Simulation summary

With r²SCAN, we obtain for MnRhAu in P4/nmm a formation energy per atom of -0.2 eV atom⁻¹.

As measured, unstrained NiWO4 (P2/c) has a volume of 10.65 Å³/atom (diffraction). With SevenNet-0 (machine-learned potential), we obtain for wolframite-type NiWO₄ ((010)-plane biaxial strain: -1%) a volume per atom of 11 Å^3/atom.

With vdW-DF3-opt1, we obtain for ScPtCuZn in F-43m, #216 a volume per atom of 15 Å^3/atom.

Calculations on Cu₂AuIn in P4/mmm, #123 with r²SCAN yield a c13 of 119.5 GPa, a c33 of 144.8 GPa, a c44 of 57.72 GPa, a ν_VRH of 0.372, a longitudinal sound speed in the polycrystalline material of 3.906 km s⁻¹ and a transverse elastic wave velocity in the polycrystal of 1.766 km s⁻¹.

With PBEsol, we obtain for NaBaLaBr6 in P3 a volume per atom of 30 Å^3/atom.

With BEEF-vdW, we obtain for Ca2CoCuO4 in Immm (Immm order with 100% unlike pairs) (remark: doubtful: it includes the strain energy of another functional's geometry) a configurational energy (Cmmm ordering taken as zero) of 4.991 meV atom⁻¹.

Calculations on Zr₂CoNiSi₂ in C2/m, #12 with r²SCAN yield a crystal density of 6.706 g/cm³, a mean distance to the closest neighbouring atom of 2.463 angstrom, an a of 9.628 angstrom, a b-axis length of 3.601 angstrom, a unit-cell parameter c of 5.089 angstrom and a ∠(a, c) of the conventional cell of 90.23 °.

Calculations on BaLi₄Se₃ in Cmcm, #63 with MACE-MPA-0 (machine-learned potential) yield a formation energy per atom of -1.4 eV atom⁻¹.

With HSE06, we obtain for MgMn₃Hg₂Te₆ in C2, #5 (at the lattice parameters of MgCd₃Hg₂Te₆) a magnetic moment of 1.2 Bohr magnetons per atom.

With PBEsol, we obtain for MnCo in Cmmm, #65 (remark: not the ground state; doubtful) a bulk modulus of 183 GPa.

With PBEsol+D3(BJ), we obtain for LaSH in P-6m2, #187 a computed bandgap energy of 1.8 eV.

With PET-OMat-S (machine-learned potential), we obtain for Ag₂B₂SSe₃ in C2, #5 (ordered, space group C2, 33% unlike pairs) a shear modulus (VRH average) of 14.82 GPa, a VRH-averaged elastic modulus E of 41.75 GPa, a maximum zone-centre vibrational frequency of the computational cell of 628.3 cm⁻¹, an energy per atom referenced to the C2-ordered phase with 50% unlike pairs of 4.638 meV atom⁻¹, a ν_VRH of 0.408 and a longitudinal sound speed in the polycrystalline material of 4.117 km s⁻¹.